formula & space group & case & measured & method & remark & result \\
\hline
Pb$_2$TiSnO$_6$ & I4mm & under biaxial strain of +0.8% in the (001) plane & - & r2SCAN & - & lattice parameter a 5.722 Å; length of lattice vector c 8.038 Å; volumetric mass density 8.543 g/cm^3; average distance from each atom to its closest neighbor 2.091 Å; minimum first-shell distance around O 1.884 Å; longest O bond length in the first coordination shell 2.070 Å \\
CsKNiF$_6$ & F$\bar{4}$3m & - & - & HSE06 & - & calculated direct gap E$_g$,dir 4.360 eV \\
SnGe & P3m1 & - & - & r2SCAN & - & average volume per atom 28.9 Å³ per atom \\
NiBr2 & P42/mnm & - & NiBr2 (R-3m): formation enthalpy = -212.1 kJ/mol, or -0.7328 eV/atom (298 K) & r2SCAN & doubtful: it includes the strain energy of another functional's geometry & heat of formation -0.50 eV per atom \\
InAl$_5$P$_6$ & Cm & cell parameters taken from GaAl$_5$P$_6$ & - & PBE & - & m$_h$* (harmonic average over directions) 0.433 mₑ \\
SnSbF & P-6m2 & at 4 GPa & - & r2SCAN+rVV10 & - & electronic DOS in a window of about ±0.2 eV centered on the Fermi energy 0.408 states/eV per atom; Fermi velocity averaged over the Fermi surface 7.892 10⁵ m/s \\
Cu$_2$GaAlO$_4$ & P$\bar{3}$m1 & cell parameters taken from Cu$_2$InAlO$_4$ & - & SevenNet-0 (machine-learned potential) & - & G$_H$ 45.53 GPa; polycrystalline Young's modulus (Hill) 119.2 GPa; elastic modulus C$_{11}$ 136.9 GPa; elastic modulus C$_{12}$ 67.50 GPa; elastic modulus C$_{13}$ 57.06 GPa; elastic modulus C$_{33}$ 373.0 GPa \\
AlBP$_2$ & P$\bar{4}$m2 & - & - & GW (G0W0 from PBE) & - & calculated direct gap E$_g$,dir 1.652 eV \\